Simulation summary

Cu2Sb-type manganese aluminum germanide, under biaxial strain of +1% in the (110) plane by rev-vdW-DF2 → mean atomic volume 15 Å3/atom [experimental value: unstrained MnAlGe (P4/nmm): volume = 15.15 Å³/atom (diffraction)]